Calculated properties

| Formula | Symmetry | Method | Calculated energy band gap [eV] | expt. |
|---|---|---|---|---|
| AlTaO4 | I41md | hybrid DFT (HSE06) | 4.31 | - |
| RhSi2O(PO4)3 | P321 | DD-r²SCANH with spin-orbit coupling | 6.95 | - |
| Al2Si2O7 | No. 15 | hybrid DFT (HSE06) | 7.20 | - |
| Ag7K24SbF48 | No. 2 | hybrid DFT (HSE06) | 1.47 | - |
| HgAs2O6 | No. 162 | hybrid DFT (HSE06) | 2.60 | - |
| C14 Al2Hf | No. 194 | r²SCAN+rVV10 | 0.00 | - |
| InTeS | No. 14 | hybrid DFT (HSE06) | 1.11 | - |
| TlRbSe3 | No. 36 | DFT (r2SCAN) | 0.84 | - |
| In2BeSe4 | No. 121 | G0W0 with spin-orbit coupling | 2.22 | - |
| hemimorphite (Zn4Si2O7(OH)2·H2O) | - | r²SCAN+rVV10 | 3.77 | - |
| LiKTe | No. 129 | HSE06+D3 | 3.67 | - |
| Zn16Ge8Si7CN32 | No. 1 | r²SCANh | 3.98 | - |
| MoW7Se16 | No. 187 | r²SCAN+rVV10 | 1.09 | - |
| CuAlTe2 | I-42d | hybrid DFT (HSE06) | 2.21 | band gap = 2.06 eV |
| Zr2ScSi2 | No. 127 | r²SCAN+rVV10 | 0.00 | - |
| Si4TeS3 | No. 2 | hybrid DFT (HSE06) | 0.37 | - |